Simulation summary

With DFT-PBEsol, we obtain for YNiO$_3$ (space group R$\bar{3}$c) a calculated density of 6.396 g/cm^3, a mean NN distance of 1.971 Å, a unit cell dimension a of 5.356 Å, a c-axis length of 12.26 Å and a ⟨d⟩ from the Y site to its 9 NNs of 2.477 Å.
Calculations on SnS (space group Pnma) ((010) biaxial strain, ε = -0.8%) with DFT-PBEsol yield a lowest zone-center optical phonon frequency (negative if imaginary) of 39.93 cm⁻¹.
With DFT-PBEsol, we obtain for YHfCo$_{11}$ (space group Imm2) ([001], [010] shear strain component = +3.38%) a DOS within ~0.4 eV of E$_F$ of 1.225 states/eV per atom, a spin polarization around the Fermi energy of -55.16 %, a maximum local spin moment of 1.621 Bohr magnetons, a strain energy of 2.304 meV/atom and a shear stress σ$_s$ of 1.767 GPa.
Calculations on V$_6$FeNi (space group Pm$\bar{3}$) with optB88-vdW yield a computed band-gap energy of 0.0 eV.
With AM05, we obtain for TiTaRu$_2$ (space group P4/mmm) a DOS within ~0.2 eV of E$_F$ of 0.771 states/eV per atom and an average v$_F$ of 3.451 10⁵ m/s.
With DFT-PBEsol, we obtain for Hf2Ti2N3 (space group R3m) (on the lattice of Hf2Zr2N3) a DOS within ~0.2 eV of E$_F$ of 0.706 states/eV per atom.
Calculations on Nb$_3$Co$_3$GeSi$_2$ (space group P$\bar{6}$) with DFT (LDA) yield a V/N of 13 A^3/atom.
With DFT-PBEsol, we obtain for PtCo3V2Si2 (space group Pm) an E$_f$ of -0.4 eV atom⁻¹.
With HSE06@PBE, we obtain for AsF$_5$ (space group I4/m) (at 1.5 GPa) a computed lowest direct band-gap energy E$_{dir}$ of 6.223 eV.
Calculations on LuOs$_3$B$_2$ (space group P6/mmm) with DFT-r2SCAN yield a V/N of 13 A^3/atom. When LuOs3B2 (P6/mmm) is measured, the volume is 13.16 Å³/atom (diffraction).
Calculations on Cd$_4$S$_3$Se (space group Cm) (at 4 GPa) with PBE+D3(BJ) yield a computed lowest direct band-gap energy E$_{dir}$ of 1.088 eV.
Calculations on BaCd (space group Pm-3m) with DFT-r2SCAN yield a V/N of 38 A^3/atom.